First-principles data

Q: What does rev-vdW-DF2 give for cooperite (platinum(II) sulfide) (-1.5% axial strain along [100] at fixed cross-section)?
A: The softest optical mode frequency at q = 0 (negative if unstable) is 103.9 cm-1.

Task: estimate the optB86b-vdW result for Mo$_4$NbTa (P3m1).
Answer: density of electronic states g(E) within roughly 0.2 eV on either side of the Fermi level 0.497 states/eV per atom

Q: What does PET-OMAD-S (machine-learned potential) give for B$_5$N$_3$P$_2$ (Cm)?
A: The bulk modulus is 141 GPa.

Task: estimate the revTPSS result for Sc$_2$C (discandium carbide) (P-3m1).
Answer: theoretical energy band gap 0.00 eV

In experiments on unstrained ZrN (Fm-3m), the band gap is 0 eV (a metal, no gap).
Q: What does PBEsol give for rock-salt zirconium nitride (Fm-3m) ((110)-plane biaxial strain: +0.8%)?
A: The theoretical energy band gap is 0.00 eV.

Experiment gives unstrained MgSe (zinc blende, F-43m) a band gap of 4.05 eV (300 K).
Task: estimate the WC result for zinc-blende magnesium selenide (F-43m) ((111)-plane biaxial strain: +2.25%).
Answer: theoretical energy band gap 2.22 eV

Q: What does r2SCAN give for Ag$_2$LaSn$_2$Sr (P-3m1)?
A: The E$_{form}$ is -0.63 eV/atom.

Q: What does PBEsol give for CsTlCu2BrCl3 (P1)?
A: The bulk modulus is 10 GPa.

Task: estimate the r²SCAN+D4 result for BaMgOPo (P6$_3$mc) ((0001)-plane biaxial strain: +3%).
Answer: mean atomic volume 29.4 Å^3/atom

Q: What does PBEsol give for BaCa$_4$Cd (P4/mmm) ((001)-plane biaxial strain: +3%)?
A: The density of electronic states g(E) within roughly 0.2 eV on either side of the Fermi level is 1.085 states/eV per atom and the mean in-plane stress (negative in compression) is 0.744 GPa.

Task: estimate the LDA result for WC-type zirconium monotelluride ((10-10)-plane biaxial strain: +2.4%).
Answer: density of electronic states g(E) within roughly 0.2 eV on either side of the Fermi level 0.130 states/eV per atom, energy difference ΔE with respect to the unstrained lattice 15.72 meV/atom and mean in-plane stress (negative in compression) 4.514 GPa

Q: What does HSE06 give for CdLi$_2$P$_2$Zn (R3m)?
A: The theoretical energy band gap is 1.84 eV.

Q: What does LDA give for MoFeCoPb (F-43m)?
A: The net spin moment is 0.69 μB/atom.

Task: estimate the r2SCAN result for HfN$_2$Zn (I-42d).
Answer: mean atomic volume 13.4 Å^3/atom

Task: estimate the BLYP result for Ag$_4$GePd$_4$ (I4/mmm).
Answer: density of electronic states g(E) within roughly 0.2 eV on either side of the Fermi level 0.391 states/eV per atom

Q: What does r²SCAN+D3(BJ) give for Al$_4$CuO$_8$Sc (R3m)?
A: The CBM effective mass is 0.47 m_0.

Task: estimate the PBEsol result for AuCaCuSi$_2$ (I-4m2) (in the unit cell of CaNiCuSi$_2$).
Answer: ρλ along the c-axis 11.18 10⁻¹⁶ Ω m²

Q: What does SevenNet-l3i5 (machine-learned potential) give for Ag$_4$CaSr (Cm)?
A: The mean atomic volume is 25.3 Å^3/atom.

Task: estimate the PBEsol result for In$_4$Sn (C2/m) ((001)-plane biaxial strain: +0.75%).
Answer: mean atomic volume 26.0 Å^3/atom

Task: estimate the HSE06 result for CaSnTe$_2$ (R-3m).
Answer: E$_{form}$ -1.01 eV/atom

Task: estimate the r²SCAN+SOC result for C$_3$NbTa$_4$Ti (P3m1) (remark: doubtful: the k-mesh, or the interpolation on it, may be too coarse).
Answer: density of electronic states g(E) within roughly 0.2 eV on either side of the Fermi level 0.409 states/eV per atom

Task: estimate the MACE-MPA-0 (machine-learned potential) result for CaSr$_2$Te$_3$ (P-3m1).
Answer: polycrystalline shear modulus in the Voigt-Reuss-Hill approximation 22.00 GPa, Young's modulus E in the Hill approximation 54.35 GPa, elastic stiffness constant C$_{11}$ 62.37 GPa, elastic stiffness constant C$_{12}$ 18.30 GPa, elastic stiffness constant C$_{13}$ 22.93 GPa and elastic stiffness constant C$_{33}$ 55.26 GPa

Q: What does HSE06 give for InN$_3$Sc$_2$ (Immm) ((010)-plane biaxial strain: -0.8%)?
A: The theoretical minimum direct band gap is 2.966 eV.

Task: estimate the r2SCAN result for O₆RuScSr₂ (Fm-3m) (fixed Ba₂ScRuO₆ cell).
Answer: softest optical mode frequency at q = 0 (negative if unstable) -110.6 cm-1